Computed values

Crystal & Space group & lab value & Functional & Result \\
\hline
Pb5S2I6 & C2/m & a = 14.338, b = 4.437, c = 14.552 Å (single crystal, single-crystal X-ray diffraction, on the paper's own axes) & optB86b-vdW & a-axis length 14.393 Å; unit-cell parameter b 4.446 Å; lattice parameter c 14.664 Å; crystallographic angle β 97.96 ° \\
double perovskite La$_2$MgTiO$_6$ & - & a = 5.564 Å (powder XRD, on the paper's own axes) & r2SCAN+D4 & a-axis length 5.547 Å; unit-cell parameter b 5.572 Å; lattice parameter c 9.601 Å; crystallographic angle β 125.21 ° \\
BaMnF$_4$ & Cmc2$_1$ & a = 4.22, b = 15.1, c = 6 Å (255 K, diffraction, on the paper's own axes) & r2SCAN+U & a-axis length 4.251 Å; unit-cell parameter b 15.102 Å; lattice parameter c 5.956 Å \\
titanite (CaTiSiO$_5$) & C2/c & - & revTPSS & a-axis length 6.595 Å; unit-cell parameter b 8.726 Å; lattice parameter c 7.066 Å; crystallographic angle β 113.82 ° \\
K2Te & Fm-3m & a = 8.168 Å (antifluorite) & r2SCAN+rVV10 & a-axis length 8.120 Å \\
berndtite (SnS$_2$) & P$\bar{3}$m1 & a = 3.65, c = 5.88 Å (hexagonal) & revPBE+D3 & a-axis length 3.655 Å; lattice parameter c 5.620 Å \\
alpha-CsCl & Pm$\bar{3}$m & a = 4.11 Å (CsCl type) & LAK & a-axis length 4.133 Å \\
C15 SmRh$_2$ & - & a = 7.54 Å (diffraction) & r2SCANh & a-axis length 7.532 Å \\